DFT results

We ran DFT (r2SCAN) on cubic Al2In6O [Fm-3m, #225] and found that its V/N is 22.6 Å³/atom. When monoclinic RhRu5 [C2/m, #12] (under biaxial strain of -2.4% in the (001) plane) is calculated with DFT (r2SCAN), the V/N is 13.1 Å³/atom. When tetragonal MnMoWV [P4_2/mmc, #131] is calculated with DFT (PBEsol), the V/N is 13.6 Å³/atom. When monoclinic C14F8S2 [P2_1/c, #14] is calculated with r²SCAN+D3(BJ), the V/N is 12.9 Å³/atom. We ran DFT (PBEsol) on trigonal Sn4Si3Ge [P3m1, #156] (under biaxial strain of -0.75% in the (0001) plane) and found that its V/N is 26.8 Å³/atom. In the lab, TiO2 (P42/mnm) shows a volume of 10.38 Å³/atom (diffraction). We ran DFT (LDA) on hexagonal titanium(IV) oxide [P6_222, #180] (starting from the P6222 structure) and found that its V/N is 19.1 Å³/atom. Measurements on unstrained C6H6S6 (P21/c) find a volume of 14.51 Å³/atom (293 K, diffraction). We ran r²SCAN+D3(BJ) on monoclinic C6H6S6 [P2_1/c, #14] (+1.6% uniaxial strain parallel to [010]) and found that its V/N is 13.3 Å³/atom. We ran DFT (PBEsol) on Cd4BeS5 [I-4m2] and found that its V/N is 22.4 Å³/atom. When CuNiO2 [R-3m] is calculated with DFT (PBEsol), the V/N is 10.1 Å³/atom. We ran SCAN+rVV10 on cubic Co2Mg [Fd-3m, #227] and found that its V/N is 12.9 Å³/atom. We ran DFT (r2SCAN) on orthorhombic Pb3ZnSe2Te2 [Cmmm, #65] and found that its V/N is 29.6 Å³/atom. We ran DFT (r2SCAN) on trigonal Cu2Mg2Ca3P4 [P-3m1, #164] and found that its V/N is 19.7 Å³/atom. When V5Ru3 [P4/mmm] is calculated with r²SCAN+SOC, the V/N is 13.2 Å³/atom. We ran GAM on tetragonal GeSc2Te4 [I-4m2, #119] and found that its V/N is 31.5 Å³/atom. We ran hybrid DFT (HSE06) on monoclinic Pt5Cr [Pm, #6] (+1.2% uniaxial strain parallel to [010]) and found that its V/N is 15.3 Å³/atom. We ran DFT (r2SCAN) on tetragonal Au2MgSiS4 [I-42m, #121] and found that its V/N is 21.5 Å³/atom. We ran DFT (PBEsol) on hexagonal Ga4SbN3 [P6_3mc, #186] and found that its V/N is 14.9 Å³/atom. When In2Ga5Bi7 [R3m] is calculated with DFT (PBEsol), the V/N is 33.5 Å³/atom. When Ca2SnPbAsP [P4mm] (+1% biaxial strain in the (001) plane) is calculated with hybrid DFT (HSE06), the V/N is 27.8 Å³/atom. We ran hybrid DFT (HSE06) on trigonal Al6AsN5 [P31m, #157] and found that its V/N is 11.9 Å³/atom. When trigonal Pb2Cu2LaCa [P-3m1, #164] is calculated with hybrid DFT (HSE06), the V/N is 24.9 Å³/atom. When Fe7Ni3 [C2/m] is calculated with MACE-MPA-0 (machine-learned potential), the V/N is 11.6 Å³/atom. We ran LAK on rhombohedral MgHgSe2 [R3m, #160] and found that its V/N is 28.9 Å³/atom. We ran HISS on rhombohedral TaAu2Se [R-3m, #166] and found that its V/N is 20.1 Å³/atom.